DFT results

Calculations on orthorhombic sodium tetrachlorozincate (#65) with WC yield an atomic volume of 23.8 Å3/atom. With DFT (r2SCAN), we obtain for orthorhombic TaGa (#63) an atomic volume of 16.2 Å3/atom. With HISS+SOC, we obtain for orthorhombic ordered In0.5Al0.5P0.5Sb0.5 (#26) an atomic volume of 26.7 Å3/atom. With DFT (r2SCAN), we obtain for monoclinic Cd3Hg3Se2Te4 (#8) an atomic volume of 33.2 Å3/atom. Calculations on V2CSn MAX phase with DFT (PBEsol) yield an atomic volume of 13.1 Å3/atom. With hybrid DFT (HSE06), we obtain for B2 CoGa (6 GPa) an atomic volume of 11.1 Å3/atom. Experiment gives CoGa (Pm-3m) at ambient pressure a volume of 11.98 Å³/atom (diffraction). With vdW-DF3-opt1, we obtain for BaPdTe (P-6m2) an atomic volume of 28.8 Å3/atom. With DFT (r2SCAN), we obtain for Rb2CsKAg4S4 (C2/m) (+2% biaxial strain in the (100) plane) an atomic volume of 28.0 Å3/atom. With DFT (PBEsol), we obtain for tetragonal MgTaPt2 (#123) an atomic volume of 15.7 Å3/atom. With hybrid DFT (HSE06), we obtain for rhombohedral Mo2AuC (#160) an atomic volume of 13.7 Å3/atom. With DFT (r2SCAN), we obtain for orthorhombic Ir2PdLi3 (#65) an atomic volume of 12.4 Å3/atom. With DFT (PBEsol), we obtain for B20 NiSi (P213) (+2.4% uniaxial strain along [001]) an atomic volume of 11.2 Å3/atom. Experimentally, unstrained NiSi (Pnma) has a volume of 12.09 Å³/atom (diffraction). With PET-MAD-S 1.6 (machine-learned potential), we obtain for tetragonal K2HgSnSe4 (#121) (+1.5% (001) biaxial strain) an atomic volume of 29.8 Å3/atom. As measured, unstrained K2HgSnSe4 (I-42m) has a volume of 28.27 Å³/atom (diffraction). With SevenNet-0+D3(BJ) (machine-learned potential), we obtain for triclinic Ba4BiP3O10 (#1) an atomic volume of 17.8 Å3/atom. With DFT-LDA, we obtain for rhombohedral HfPtS2 (#166) an atomic volume of 18.5 Å3/atom. Calculations on rhombohedral In3Al4P4As3 (#160) with DFT (r2SCAN) yield an atomic volume of 23.7 Å3/atom.